Simulation summary

[revPBE] BiSbI6, sheet: calculated smallest direct gap = 2.437 eV
[DFT-PBE] TbO₂ (Fm3̄m), cell parameters taken from PrO₂: mean distance to the nearest neighbour = 2.477 Å, mean distance from the Tb site to its 8 nearest neighbours = 2.477 Å
[DFT-PBEsol] V₃Sb₂Se₃ (P6̄2m): volume = 19.5 Å³/atom
[DFT (LDA)] SnTiS₂Se₂ (P3m1), (0001) in-plane biaxial strain of +1% (remark: without LO-TO splitting): highest zone-center phonon frequency = 335 cm-1
[DFT-PBE] M'-type YTaO₄: volume = 12.6 Å³/atom; vs observed: volume 12.22 Å³/atom (diffraction)
[DFT-PBE] HfGe₂SiO₈ (P3), (0001) in-plane biaxial strain of +1.2%: lattice constant a = 5.467 Å, lattice constant c = 9.424 Å, density = 3.266 g/cm³, mean distance to the nearest neighbour = 1.716 Å, shortest distance from Ge to its first shell of neighbours = 1.735 Å, longest distance from Ge to its first shell of neighbours = 1.772 Å
[r²SCAN+rVV10] B4N3As (Amm2): calculated smallest direct gap = 0.404 eV
[DFT-PBE] B2 RuAl (Pm-3m): elastic Debye temperature = 514.2 K
[PBE+D3(BJ)] InGa₃Te₂Se₂ (P3m1): volume = 28.3 Å³/atom
[MEAM (force field)] PdNi₂ (P6₃/mmc): volume = 12.8 Å³/atom
[GFN1-xTB (tight binding)] Pt₃S₂Se₄ (Cm), +2% axial strain along [001] at fixed cross-section (remark: doubtful: it relaxed to a cell whose proportions differ from the given one's by over 8%): density of states within about 0.2 eV of the Fermi level = 0.070 states/eV per atom, energy relative to the unstrained cell = 0.897 meV/atom, uniaxial stress, positive in tension = 0.774 GPa
[DFT-r2SCAN] SnGeScSb₃Te₈ (Pm): mean distance from the Sc site to its 6 nearest neighbours = 3.004 Å
[SevenNet-0 (machine-learned potential)] HfGeO₄ (P4̄m2): lowest optical phonon at the zone centre (negative if imaginary) = -128.2 cm⁻¹
[DFT (LDA)] Bi₂SbSe₃ (P3̄m1): density = 8.318 g/cm³, mean distance to the nearest neighbour = 2.977 Å, lattice constant a = 4.493 Å, lattice constant c = 8.868 Å, mean distance from the Se site to its 6 nearest neighbours = 2.986 Å
[MACE-MPA-0 (machine-learned potential)] BAlNAs (Pmc2₁): volume = 13.1 Å³/atom
[SevenNet-0 (machine-learned potential)] MgMn₂Se₄ (Fd3̄m): volume = 23.1 Å³/atom